3R-AgAlO2, point defect Ge_Ag, 25% Ge by mTASK → calculated widest gap in the density of states around EF 1.278 eV, calculated HOMO-LUMO energy gap ΔEHL 0.000 eV [expt.: undoped AgAlO2 (R-3m): optical gap 3.6 eV (powder, diffuse reflectance)]
AlCu2Se4Zn (I-42m), point defect Sn_Al, 1 in 4 by DFT-HSE06 → density of states N(E) averaged over approximately EF ± 0.4 eV 0.378 states/eV per atom
ClLuMoO4 (P-1), (010) slab, 11.9 Å film by DFT-PBEsol → E_vac − E_CBM 5.2 eV
Cu2GeHgTe4 (Pmn2_1) by DFT-r2SCAN → calculated energy gap 0.0 eV
hexagonal MnFeP (P-62m) by DFT-r2SCAN → cell parameter a 6.105 Å, lattice parameter c 3.204 Å
TeO2 (Ima2), (010) surface, 13.1 Å film by HISS (remark: doubtful: it includes the strain energy of another functional's geometry) → surface energy σ 0.4 J/m^2
NiO3Se (Pnma), neutral point defect V_O (3-fold site), 40-atom cell by DFT-HSE06 (remark: not the ground state) → calculated widest gap in the density of states around EF 2.290 eV, calculated HOMO-LUMO energy gap ΔEHL 2.290 eV, cell spin magnetic moment 16 μ_B, highest spin magnetic moment among all atomic sites 1.774 μ_B
C6Ga2In3Tl3 (Pm) by PET-MAD-S 1.6 (machine-learned potential) (remark: doubtful: the cell and its end members may not have kept one structure) → In3Ga5C6–Tl5In3C6 mixing energy (Pm endmembers as reference) 48.27 meV/atom
Ba2BiNbO6 (C2/m), (010) slab, 9.0 Å film by DFT-PBEsol → E_vac − E_CBM 3.6 eV
Ag2Pt3 (R-3m), neutral point defect V_Ag, 35-atom cell, Pt-rich by DFT-r2SCAN → E_f 0.8 eV
Al5CuNi6 (C2/m), point defect Rh_Ni (next to 7 Al, 1 Cu and 6 Ni), 1 in 12 by DFT-r2SCAN → cell parameter a 7.079 Å, lattice parameter b 12.04 Å, lattice parameter c 4.007 Å, average distance from the impurity site to the 14 nearest atoms 2.664 Å, change in cell volume per atom 1.317 %
3R-LiTiS2 (R-3m), Br substituting for S, 5.56% Br by r2SCAN-L → density of states N(E) averaged over approximately EF ± 0.4 eV 0.513 states/eV per atom
Sc4SiZn3 (R-3m), (10-10) slab, 5.4 Å film by DFT-HSE06 → density of states N(E) averaged over approximately EF ± 0.2 eV 0.644 states/eV per atom
Rh2Sc3 (P-3m1), (0001) slab, 11.0 Å film by PET-OMat-S (machine-learned potential) → surface energy σ 0.9 J/m^2
Br6CdV2 (C2/m), freestanding sheet, 1 layer by r2SCAN+D3(BJ) (remark: not the ground state) → net spin moment 0.7 μB/atom
S2Sc3Si (C2/m), point defect Ti_Sc (site 1 of 2), 1 in 15 by OFR2 (remark: doubtful: it includes the strain energy of another functional's geometry) → ΔE_sub 1.3 eV
Al2GaO6Sc (R3), point defect Zn_Al (site 2 of 2), 1 in 8 by MACE-MPA-0 (machine-learned potential) → ΔE_sub 4.8 eV
Mn5Nb4V (P4/mmm), (110) slab, 8.5 Å film by r2SCAN+rVV10 (remark: doubtful) → net spin moment 0.5 μB/atom
Ag7Ca3Zn2 (R-3m) by DFT-r2SCAN → cell parameter a 5.660 Å, lattice parameter c 26.78 Å, density ρ 6.746 g/cm3, mean nearest-neighbour distance 2.839 Å, shortest interatomic distance 2.676 Å
GaMg2PtSr (I4mm) by DFT-HSE06 → calculated energy gap 0.0 eV
Sc3BiS6 (P21/m) by PET-MAD-S 1.6 (machine-learned potential) → lowest zone-center optical phonon frequency (negative if imaginary) 33.94 cm^-1
Ga2MnRh2Ru (Cm) by SevenNet-l3i5 (machine-learned potential) → E_form -0.4 eV atom⁻¹
ordered Sc3.5Ga1.5N (Cmmm), neutral point defect V_Sc (site 1 of 4), 24-atom cell by DFT-r2SCAN → density of states N(E) averaged over approximately EF ± 0.4 eV 0.491 states/eV per atom
Sc2ZrS3 (P63/mmc) by DFT-HSE06 → density of states N(E) averaged over approximately EF ± 0.4 eV 0.326 states/eV per atom